{"formula": "ordered Zr0.25Ti0.75Si", "sg": "Pm", "xc": "DFT-PBE", "lattice constant a [Å]": 5.100, "lattice constant b [Å]": 3.687, "lattice constant c [Å]": 6.674, "β of the conventional cell [°]": 90.61}
{"formula": "ordered Zn0.25Hg0.75Te", "sg": "P-43m", "xc": "RPBE", "remark": "doubtful: the k-mesh, or the interpolation on it, may be too coarse", "shear modulus (Hill average) [GPa]": 11.57, "Young's modulus (Hill average) [GPa]": 30.87, "Poisson's ratio (Hill average)": 0.335, "longitudinal speed of sound in a polycrystal [km/s]": 2.638, "transverse speed of sound in a polycrystal [km/s]": 1.314, "elastic Debye temperature [K]": 132.3}
{"formula": "HfZrGe2O8", "sg": "P422", "case": "point defect Zr_Ge (q = 0), supercell size: 24 atoms", "xc": "HSE06@PBE", "calculated widest gap near the Fermi level [eV]": 5.630, "calculated gap between filled and empty levels [eV]": 5.630}
{"formula": "BiSeI", "sg": "Pnma", "case": "point defect Te_I, 1 out of 8", "xc": "r2SCAN+D3(BJ)", "substitution energy [eV]": 1.80}
{"formula": "InAl2Sb3(11-20) surface", "sg": "P3m1", "case": "film 8.8 angstroms in thickness", "xc": "DFT (LDA)", "ionization energy [eV]": 4.98}
{"formula": "CuCrF4", "sg": "Cmmm", "xc": "DFT-PBEsol", "lowest optical phonon at the zone centre (negative if imaginary) [cm⁻¹]": 46.32}
{"formula": "ordered PbS0.5Se0.5(11-20) surface", "sg": "R-3m", "case": "film 6.4 angstroms in thickness", "xc": "DFT-PBE", "surface energy [J/m2]": 0.52}
{"formula": "TlGaSeTe", "sg": "R3m", "case": "2D sheet, layer count 1", "xc": "PBE+D3(BJ)", "cleavage energy [J/m2]": 0.35}
{"formula": "corundum-type In2O3(0001) surface", "sg": "R-3c", "case": "film 4.9 angstroms in thickness", "xc": "AM05", "remark": "doubtful: it includes the strain energy of another functional's geometry", "surface energy [J/m2]": 1.26}
{"formula": "In3Al2GaSe6", "sg": "Cm", "xc": "DFT (LDA)", "hole mass (harmonic mean over directions) [m_e]": 0.291}
{"formula": "ordered Ga0.75Al0.25N", "sg": "Amm2", "case": "point defect v_N (q = 0) (next to 4 Ga), supercell size: 32 atoms", "xc": "SCAN", "remark": "doubtful", "net spin moment of the cell [μB]": 0.171, "largest spin moment on one atom [μB]": 0.017}
{"formula": "WRuIr2O8", "sg": "Cmmm", "case": "point defect v_Ir (q = 0), relative to the pure elements, supercell of 24 atoms", "xc": "optB88-vdW", "remark": "doubtful: it includes the strain energy of another functional's geometry", "defect formation energy [eV]": 1.13}
{"formula": "MnP-type RhGe(001) surface", "case": "film 6.5 angstroms in thickness", "xc": "DFT-PBE", "surface energy [J/m2]": 1.43}
{"formula": "Bi4Sb2Te9", "sg": "C2/m", "case": "2D sheet, layer count 1", "xc": "HSE06@PBE", "calculated band gap [eV]": 1.27}
{"formula": "Sc4Y2O9", "sg": "R3", "xc": "DFT (r2SCAN)", "lattice constant a [Å]": 5.987, "lattice constant c [Å]": 17.31}
{"formula": "CoPdNi", "case": "(11-20) surface slab, ca. 8 Å thick, outermost palladium exchanged for platinum", "xc": "PW91", "net moment [μB/atom]": 0.99}
{"formula": "TiWAl6", "sg": "P4/mmm", "xc": "DFT (r2SCAN)", "volume [Å³/atom]": 15.1}
{"formula": "SnSi2CGe2", "sg": "P3m1", "case": "point defect Ga_Sn (4-fold site), 16.7% Ga substitution", "xc": "DFT-PBE", "lattice constant a [Å]": 3.772, "lattice constant c [Å]": 19.15, "mean distance from the doped site to its nearest neighbour [Å]": 1.982, "change in volume per atom [%]": -2.120}
{"formula": "tetragonal WSi2", "sg": "I4/mmm", "case": "neutral W vacancy, under -0.5% of biaxial strain in the (001) plane, 27-atom cell", "xc": "DFT-PBEsol", "density of states within about 0.4 eV of the Fermi level [states/eV per atom]": 0.166}
{"formula": "HfMoN2(11-20) surface", "sg": "P-6m2", "case": "film 5.4 angstroms in thickness", "xc": "DFT-PBE", "density of states within about 0.2 eV of the Fermi level [states/eV per atom]": 0.238}
{"formula": "MgAu2PbSn2", "sg": "R3m", "xc": "DFT (r2SCAN)", "energy of formation [eV/atom]": -0.25}
{"formula": "GeSi2O6", "sg": "C2", "case": "B substituting for Si, 25% B", "xc": "DFT-PBE", "net spin moment of the cell [μB]": 1, "largest spin moment on one atom [μB]": 0.268}
{"formula": "Al2PAs", "sg": "R3m", "case": "(11-20) surface, 4.0 Å film", "xc": "HSE06@PBE", "ionization energy [eV]": 6.29}
{"formula": "Sn4S6TeSe", "sg": "Pm", "xc": "DFT (r2SCAN)", "remark": "doubtful: it includes the strain energy of another functional's geometry", "energy of formation [eV/atom]": -0.41}
{"formula": "B5N2P3(010) surface", "sg": "Imm2", "case": "film 22.2 angstroms in thickness", "xc": "PET-OMat-S+D3(BJ) (machine-learned potential)", "surface energy [J/m2]": 2.27}
{"formula": "ordered Hf0.75Ti0.25O2", "sg": "Fmm2", "case": "point defect La_Hf (4-fold site), 1 out of 6", "xc": "RPBE", "net spin moment of the cell [μB]": 0.999, "largest spin moment on one atom [μB]": 0.140}
{"formula": "face-centered cubic Ir", "xc": "DFT (LDA)", "density of states within about 0.4 eV of the Fermi level [states/eV per atom]": 0.860}
{"formula": "Mn3Ge", "sg": "Pm-3m", "experiment": "Mn3Ge (P63/mmc): ordered moment = 2.2 μB (for Mn, give or take 0.1, at 10 K, by polarised neutron diffraction, on a single crystal)", "xc": "DFT (LDA)", "density of states within about 0.2 eV of the Fermi level [states/eV per atom]": 1.151, "mean Fermi velocity [10⁵ m/s]": 1.876, "spin polarisation near the Fermi level [%]": 50.19, "largest spin moment on one atom [μB]": 1.827}
{"formula": "Mg2AsBr", "sg": "R3m", "case": "neutral Mg vacancy (3-fold site), 28-atom cell", "xc": "DFT-PBEsol", "mean outward shift of the defect site's first shell of neighbours [Å]": -0.427, "largest shift of a host atom [Å]": 0.429}
{"formula": "Ni2SiO4", "sg": "Fd-3m", "xc": "DFT (r2SCAN)", "remark": "doubtful", "net moment [μB/atom]": 0.57}
{"formula": "Zn2PBr", "sg": "R3m", "case": "sheet, 1 layer", "xc": "PBE+D3(BJ)", "remark": "doubtful", "ionization energy [eV]": 4.08}
{"formula": "Bi3SbTe6", "case": "sheet", "xc": "hybrid DFT (HSE06)", "calculated band gap [eV]": 1.29}